cubic sodium oxide (Na2O) (Pn-3m) | LDA | theoretical smallest direct gap: 0.636 eV
trigonal NaBiSeTe (P3m1) | HSE06@PBE | theoretical smallest direct gap: 1.657 eV
H2SeO3 (P1) | GW (G0W0 from PBEsol) | theoretical smallest direct gap: 7.024 eV
trigonal ordered Mg0.5Zn0.5O (P3m1), at 5 GPa | HSE06+D3(BJ)-ATM | theoretical smallest direct gap: 3.540 eV [measured: Mg0.5Zn0.5O (alloy, P63mc): band gap 4.5 eV (film)]
orthorhombic potassium arsenite (KAsO2) (Pbcm), +2% biaxial strain parallel to (100) | PBE0@PBE | theoretical smallest direct gap: 5.975 eV
cubic sodium tantalate, at 16 GPa | r²SCAN+D3(BJ)-ATM+SOC | theoretical smallest direct gap: 3.437 eV [measured: NaTaO3 (perovskite, Pnma) at ambient pressure: band gap 4.0 eV (approximate)]
orthorhombic bismuth niobate (BiNbO4) (Cmmm) | r2SCAN | theoretical smallest direct gap: 1.685 eV [measured: BiNbO4 (P-1): optical gap 3.36 eV (at an unstated temperature, by diffuse reflectance, on a polycrystal)]
cubic lead zirconate | HSEsol | theoretical smallest direct gap: 3.400 eV
ferruccite (NaBF4) (Cmcm), -1% biaxial strain in the (001) plane | HSE06@PBE | theoretical smallest direct gap: 10.40 eV
tetragonal Y2Sc2InN5 (I4mm), +1% biaxial strain parallel to (001) | PW91 | theoretical smallest direct gap: 0.338 eV
orthorhombic Ga3PAs2 (Imm2) | HSEsol | theoretical smallest direct gap: 1.716 eV
CdZnSn2O6 (R3) | r2SCAN | theoretical smallest direct gap: 2.056 eV
rhombohedral silver antimony sulfide (AgSbS2) (R-3) | HSE06@PBE | theoretical smallest direct gap: 1.599 eV [measured: AgSbS2 (miargyrite, monoclinic, Cc): band gap 1.72 eV (powder, diffuse reflectance spectroscopy)]
RbVCrO6 (Imma) | B3LYP | theoretical smallest direct gap: 2.277 eV
orthorhombic ordered In0.5Ga0.5S (I222) | vdW-DF | theoretical smallest direct gap: 0.615 eV
zinc-blende gallium phosphide | HSEsol | theoretical smallest direct gap: 2.812 eV [measured: smallest direct gap 2.76 eV (300 K)]
2H-copper gallium oxide (P6_3/mmc), +2% biaxial strain parallel to (0001) | GW (G0W0 from PBE) | theoretical smallest direct gap: 2.587 eV [measured: unstrained CuGaO2 (Pna21): band gap 1.47 eV (powder, diffuse reflectance absorption edge)]
rhombohedral Cs3InI3Br3 (R3m), at 1 GPa | HSE06@PBE | theoretical smallest direct gap: 3.247 eV
double perovskite strontium magnesium tungstate (I4/m), -1.2% biaxial strain parallel to (001) | PBE | theoretical smallest direct gap: 3.060 eV [measured: unstrained Sr2MgWO6 (I4/m): optical gap 3.6 eV (onset of absorption, approximate)]
Na4Mg2SeS3 (Fmm2), +1.5% uniaxial strain along [010] | PBEsol | theoretical smallest direct gap: 2.544 eV
GaY2N3 (P3m1) | PBE0@PBE | theoretical smallest direct gap: 3.038 eV
NaBaTiBiO6 (F-43m) | AM05 | theoretical smallest direct gap: 0.777 eV
monoclinic GeSi2N4 (P2_1/m), +1.6% biaxial strain parallel to (001) | GFN1-xTB (tight binding) | theoretical smallest direct gap: 3.692 eV
yavapaiite-type BaGeP2O8 (C2/m), -3% uniaxial strain along [100] | HSE06@PBE | theoretical smallest direct gap: 6.543 eV
MoO3, sheet | HSE06@PBE | theoretical smallest direct gap: 4.399 eV
PbSnO2, two-dimensional (2D) nanosheet, in-plane uniaxial ε = +2%, ⊥ shortest lattice translation | optB88-vdW | theoretical smallest direct gap: 2.418 eV
tetragonal hafnium oxide, -1.5% biaxial strain parallel to (001) | GW (G0W0 from PBEsol) | theoretical smallest direct gap: 6.353 eV [measured: unstrained HfO2 (phase not stated): smallest direct gap 5.9 eV]
trigonal SnHfS2Se2 (P3m1), in the SnPtS2Se2 lattice | HSE06@PBE | theoretical smallest direct gap: 1.967 eV
α-Cs3Sb2Cl9 (P-3m1) | HSE06@PBE | theoretical smallest direct gap: 3.203 eV [measured: Cs3Sb2Cl9 (orthorhombic beta phase, Pnma): optical gap 2.86 eV (UV-vis absorption)]
rhombohedral ordered MgTe0.25Se0.75 (R3m), -3% biaxial strain parallel to (0001) | HSE06 | theoretical smallest direct gap: 2.191 eV
B1 potassium fluoride, at 4 GPa | r2SCAN | theoretical smallest direct gap: 7.424 eV [measured: KF (Fm-3m) at ambient pressure: band gap 11.0 eV]
RbAgGeF6 (P3m1) | HSE06@PBE | theoretical smallest direct gap: 5.092 eV